DFT results

## PtSe₂, freestanding sheet, bilayer, parallel stacking, Se over Pt
HSEsol results
calculated energy gap: 1.18 eV

## Ni₂SnBi in P3̄m1, trigonal, 4/4 SL
r2SCAN meta-GGA results
calculated energy gap: 0.00 eV

## ordered Na₂Si₀.₅Ge₀.₅O₃ in Cm, monoclinic, 2/2 SL
DFT-LDA results
volume per atom: 12.8 Å³ per atom

## Y₂Fe₂CuNi₆Pt in P6̄m2, hexagonal, 2/2 SL
DFT (PBEsol) results
volume per atom: 13.9 Å³ per atom

## ordered SnS₀.₂₅Se₀.₂₅Te₀.₅ in Pm, monoclinic
GLLB-SC results
hole eff. mass (directional harmonic avg.): 0.213 mₑ

## KSnSb in P6₃mc, hexagonal
DFT-LDA results
volume per atom: 34.4 Å³ per atom
experiment: volume = 35.89 Å³/atom (diffraction)

## ordered Li₃OBr₀.₅Cl₀.₅ in P4/mmm, tetragonal, 1/1 SL
MACE-MPA-0 (machine-learned potential) results
incompressibility: 57 GPa

## Cr2Se2Te, sheet, two layers, turned 180°, Te over Se
rev-vdW-DF2 results
calculated energy gap: 0.00 eV

## ordered TiPtSi₀.₅Ge₀.₅ in P4̄m2, tetragonal, 2/2 SL
MACE-MPA-0 (machine-learned potential) results
volume per atom: 17.5 Å³ per atom

## half-Heusler MgCuSn
r2SCAN meta-GGA results
ΔE_f: -0.19 eV/atom

## CoTe₂, freestanding sheet
rev-vdW-DF2 results
ΔE_f: -0.06 eV/atom

## ordered WSSe₀.₇₅Te₀.₂₅ in Pm, monoclinic
rSCAN results
remark: doubtful: it includes the strain energy of another functional's geometry
ΔE_f: -0.68 eV/atom

## PdPtAs₄ in C2, monoclinic, 2/2 SL
DFT (PBEsol) results
incompressibility: 97 GPa

## Be2Fe2CoNiSi2 in P-4m2, 2 + 2 superlattice
SevenNet-0 (machine-learned potential) results
volume per atom: 9.7 Å³ per atom

## TiNbCN in P3m1, trigonal
r2SCAN+rVV10 results
mean density of states in a window of roughly ±0.4 eV centred on E_F: 0.266 states/eV per atom

## SnGeSi4 in I-4m2, 1 + 1 superlattice
rSCAN results
effective mass of electrons: 0.28 mₑ

## MoVSe₄ in P6̄m2, hexagonal
rev-vdW-DF2 results
maximum atom-resolved spin moment: 0.839 Bohr magnetons

## Cu4O2SeS in P2, 1 + 1 superlattice
DFT (PBEsol) results
calculated energy gap: 0.00 eV

## ZrTiN2 in P-6m2, 3 + 3 superlattice
DFT (PBE) results
volume per atom: 10.9 Å³ per atom

## Th2SiGeTe2 in P4/nmm, 2 + 2 superlattice
r2SCAN meta-GGA results
ΔE_f: -1.08 eV/atom

## MnFePtNi in P4mm, tetragonal
r2SCAN+rVV10 results
mean density of states in a window of roughly ±0.4 eV centred on E_F: 0.569 states/eV per atom
spin polarisation near the Fermi level: -45.73 %
maximum atom-resolved spin moment: 3.742 Bohr magnetons

## W2Ta2S3Te3Se2 in P3m1
r2SCAN meta-GGA results
remark: doubtful: it includes the strain energy of another functional's geometry
ΔE_f: -0.59 eV/atom

## ordered Sc₀.₅Al₀.₂₅Ga₀.₂₅N in P4/mmm, tetragonal, 3/3 SL
SevenNet-0 (machine-learned potential) results
volume per atom: 10.4 Å³ per atom

## melonite (NiTe₂)
AM05 results
volume per atom: 22.3 Å³ per atom
experiment: volume = 22.94 Å³/atom (diffraction)

## Ta3Sb in Pm-3n
PET-OMat-S (machine-learned potential) results
ΔE_f: -0.09 eV/atom

## LiCdB₂ in P3̄m1, trigonal, 4/4 SL
DFT (PBEsol) results
density: 4.799 g cm⁻³
avg. NN distance r_NN: 2.026 Å
unit-cell edge length c: 12.97 Å
average distance from Cd to its 3 nearest neighbors: 2.460 Å

## Nb2AlC MAX phase in P63/mmc
DFT (PBEsol) results
remark: doubtful: it includes the strain energy of another functional's geometry
ΔE_f: -0.59 eV/atom

## ordered In₀.₅Al₀.₂₅Ga₀.₂₅As in Pm, monoclinic, 2/2 SL
DFT (PBEsol) results
volume per atom: 25.3 Å³ per atom

## VTe₂, freestanding sheet, bilayer, one layer rotated by 180°, Te directly above Te
DFT-LDA results
magnetic moment per atom: 0.05 μB per atom

## BaAl₂Ga₂ in Fmmm, orthorhombic, 3/3 SL
PET-OMAD-S (machine-learned potential) results
volume per atom: 22.4 Å³ per atom

## MoS2, sheet, two layers, turned 180°, S over S
r2SCAN+rVV10 results
CBM depth below vacuum: 4.23 eV

## Ba₂Cd₂BiAsF₂ in P2₁/m, monoclinic, 2/2 SL
DFT (PBE) results
density: 6.604 g cm⁻³
avg. NN distance r_NN: 2.759 Å
unit cell dimension a: 9.187 Å
cell parameter along the b axis: 4.578 Å
unit-cell edge length c: 9.820 Å
β (conventional cell): 90.01 degrees